Calculated properties

tetragonal RuTa2W (space group P4/mmm)
functional: r²SCAN
resistivity times mean free path, ρλ (in the basal plane): 18.23 10⁻¹⁶ Ω m²
resistivity times mean free path, ρλ (along c): 18.64 10⁻¹⁶ Ω m²
Poisson's ratio (Hill average): 0.318
longitudinal speed of sound in a polycrystal: 5.001 km/s
transverse speed of sound in a polycrystal: 2.582 km/s
elastic Debye temperature: 339.7 K

cubic Na (space group Im-3m)
functional: r²SCAN
elastic constant C44: 6.25 GPa
Poisson's ratio (Hill average): 0.334
observed: C44 = 4.2 GPa (bcc), Poisson's ratio = 0.342 (bcc)

tetragonal MgNaSb (space group P4/nmm)
functional: PET-OMAD-S (machine-learned potential)
elastic constant C44: 12.35 GPa
Poisson's ratio (Hill average): 0.262
longitudinal speed of sound in a polycrystal: 3.697 km/s
transverse speed of sound in a polycrystal: 2.101 km/s
elastic Debye temperature: 231.9 K

rock-salt HfN (space group Fm-3m)
functional: DFT-LDA
density of states within about 0.4 eV of the Fermi level: 0.291 states/eV per atom

half-Heusler CoSnV (space group F-43m)
functional: GGA-PBEsol
mean electron effective mass: 0.40 electron masses

B32 LiZn
functional: GGA-PBEsol
elastic constant C44: 52.36 GPa
Poisson's ratio (Hill average): 0.242
longitudinal speed of sound in a polycrystal: 4.542 km/s
transverse speed of sound in a polycrystal: 2.650 km/s
elastic Debye temperature: 363.9 K

B2 ScRu (space group Pm-3m), +0.5% biaxial strain in the (001) plane
functional: r²SCAN
resistivity times mean free path, ρλ (in the basal plane): 6.598 10⁻¹⁶ Ω m²
resistivity times mean free path, ρλ (along c): 6.486 10⁻¹⁶ Ω m²
energy relative to the unstrained cell: 0.650 meV/atom
mean in-plane stress, positive in tension: 1.342 GPa

rock-salt BaS
functional: GW (G0W0@PBEsol)
calculated band gap: 3.48 eV
observed: band gap = 3.88 eV

WC-type CMo
functional: DFT-LDA
volume: 10.0 Å³ per atom

tetragonal Al2CuTi (space group P4/mmm)
functional: r²SCAN
density of states within about 0.2 eV of the Fermi level: 0.493 states/eV per atom
mean Fermi velocity: 4.112 10⁵ m/s

B1 BrNa, under uniaxial strain of +2% in the [001] direction
functional: r²SCAN+D3(BJ)
calculated smallest direct gap: 5.023 eV
observed: unstrained BrNa (Fm-3m): band gap = 7.7 eV (single crystal)

hawleyite (CdS), biaxially strained by +2% in the (111) plane
functional: MACE-MPA-0 (machine-learned potential)
volume: 26.9 Å³ per atom
observed: unstrained CdS (F-43m): volume = 24.81 Å³/atom (diffraction)

zinc-blende BeS, under uniaxial strain of +0.8% in the [111] direction
functional: GW (G0W0@PBE)
calculated smallest direct gap: 7.268 eV

Pt3In (space group Pm-3m), on the lattice of Ag3In
functional: LAK
density of states within about 0.2 eV of the Fermi level: 0.971 states/eV per atom
mean Fermi velocity: 3.239 10⁵ m/s

ScAlN2 (space group R-3m)
functional: PBEsol on HSE06 bands+SOC
electron mobility at 300 K (mean over directions): 516.6 cm²/(V s)
electron mobility at 300 K (in the basal plane): 504.3 cm²/(V s)
electron mobility at 300 K (along c): 541.3 cm²/(V s)
hole mobility at 300 K (mean over directions): 326.3 cm²/(V s)
hole mobility at 300 K (in the basal plane): 179.7 cm²/(V s)
hole mobility at 300 K (along c): 619.4 cm²/(V s)

β-cristobalite O2Si (space group I-42d), at a pressure of 8 GPa
functional: GGA-PBEsol
remark: without LO-TO splitting
highest zone-center phonon frequency: 1043 cm⁻¹
observed: O2Si (rutile (stishovite), P42/mnm) at ambient pressure: highest zone-centre phonon = 967 cm⁻¹ (Raman scattering)

rhombohedral AlC2Zr (space group R-3m)
functional: GGA-PBEsol
density of states within about 0.2 eV of the Fermi level: 0.580 states/eV per atom
mean Fermi velocity: 4.443 10⁵ m/s
shear modulus (Hill average): 84.84 GPa
Young's modulus (Hill average): 223.6 GPa
elastic constant C11: 382.1 GPa
elastic constant C12: 130.6 GPa

tetragonal O2Ru (space group P42/mnm), at a pressure of 3 GPa
functional: PET-OMAD-S (machine-learned potential)
volume: 10.2 Å³ per atom
observed: O2Ru (P42/mnm) at ambient pressure: volume = 10.46 Å³/atom (diffraction)

rhombohedral LiS2Sc (space group R-3m), at a pressure of 4 GPa
functional: GGA-PBEsol
remark: without LO-TO splitting
highest zone-center phonon frequency: 383 cm⁻¹

zinc-blende ZnS (space group F-43m), at 6 GPa
functional: AM05
mean electron effective mass: 0.19 electron masses
observed: ZnS (zincblende, F-43m) at ambient pressure: electron mass = 0.34 m_e (average mass at zone centre)

orthorhombic AlAs3In2 (space group Imm2)
functional: GGA-PBEsol
shear modulus (Hill average): 30.52 GPa
Young's modulus (Hill average): 78.44 GPa
Poisson's ratio (Hill average): 0.285
Vickers hardness (empirical estimate): 4.608 GPa
longitudinal speed of sound in a polycrystal: 4.477 km/s

cubic Ag (space group Fm-3m)
functional: WC
mean Fermi velocity: 14.43 10⁵ m/s
Drude plasma energy (mean over directions): 9.304 eV
resistivity times mean free path, ρλ (mean over directions): 8.381 10⁻¹⁶ Ω m²
observed: plasma energy = 9.1 eV (Drude model parameter)

tetragonal Co2HfSi2 (space group I4/mmm)
functional: GGA-PBEsol
remark: without LO-TO splitting
highest zone-center phonon frequency: 535 cm⁻¹

rock-salt CaTe (space group Fm-3m), -3% biaxial strain in the (111) plane
functional: vdW-DF
volume: 32.8 Å³ per atom
observed: unstrained CaTe (Fm-3m): volume = 31.93 Å³/atom (diffraction)